With MACE-MPA-0 (machine-learned potential), we obtain for monoclinic titanium tungsten oxide (TiWO4) [Pc] a volume of 10.8 Å³ per atom.

With PET-OMat-S (machine-learned potential), we obtain for a neutral Li interstitial in M'-YTaO4 [P2/c] (24-atom cell, from the pure elements) a formation energy of 0.30 eV.

Calculations on a freestanding sheet of monoclinic Ga1 In1 Se1 Te1 [Cm] (1 layer) with r2SCAN+D3(BJ) (remark: doubtful) yield an electron affinity of 4.02 eV.

With r2SCAN+D3(BJ), we obtain for substitutional I (I_Te) in trigonal tellurium (11.1% I) (remark: doubtful: the cells may differ in a second way, such as a distortion that only some of them made, so their differences needn't come from the stated change) a lattice constant c of 5.865 Å, a mean distance from the doped site to its 2 nearest neighbours of 3.250 Å and a change in volume per atom of 1.658 %.

Calculations on 15R-ZnS [R3m] with PBE yield a volume of 20.1 Å³ per atom. In the lab, ZnS (R3m) shows a volume of 19.85 Å³/atom (15-layer polytype, diffraction).

Calculations on rhombohedral lanthanum yttrium scandium oxide (LaYSc2O6) [R3] with RPBE yield a volume of 15.1 Å³ per atom.

Calculations on rhombohedral scandium indium gallium oxide (Sc2InGaO6) [R3] with HSE06 yield a calculated band gap of 5.48 eV.

Calculations on a neutral vacant O site (Va_O) (site 1 of 3) in monoclinic ordered Ge0.25Si0.75O2 [C2/m] (36-atom cell) with PBEsol yield a mean outward shift of the defect site's first shell of neighbours of -0.047 Å and a largest shift of a host atom of 0.267 Å.

Calculations on the (11-20) surface of InGaSb2 [P3m1] (8.9 Å film) with AM05 (remark: doubtful: it includes the strain energy of another functional's geometry) yield a surface energy of 0.35 J/m².

Calculations on rocksalt magnesia(001) surface (4.2 Å film) with PBE yield a mean distance to the nearest neighbour of 2.124 Å, a distance between the film's outermost nuclei of 2.188 Å and a shortest distance between two atoms of 2.124 Å.

Calculations on orthorhombic ordered PdGe0.5Si0.5(100) surface [Pmn2_1] (5.2 Å film) with PET-OMat-S (machine-learned potential) yield a surface energy of 1.04 J/m².

Calculations on CrTaO4 [Cmmm] with PET-OMat-S (machine-learned potential) yield a volume of 11.3 Å³ per atom.

Calculations on trigonal Pb3 S1 Se1 Te1 [P3m1] with PET-OMAD-S (machine-learned potential) yield a volume of 29.1 Å³ per atom.

Calculations on a neutral N self-interstitial (N_i) in tetragonal zirconium mononitride (ZrN) [I4/mmm] (under -0.75% of biaxial strain in the (001) plane, 32-atom cell) with PBE yield a largest shift of a host atom of 0.313 Å.

Calculations on Mo-site Sb (Sb_Mo) in triclinic ordered W0.5Mo0.5Se2 [P-1] (1 in 4) with r2SCAN+rVV10 yield a largest spin moment on one atom of 0.335 μB.

Calculations on a neutral Si vacancy (site 4 of 5) in SiGe [Imm2] (50-atom cell) with PBE (remark: doubtful) yield a net spin moment of the cell of 0.249 μB and a largest spin moment on one atom of 0.029 μB.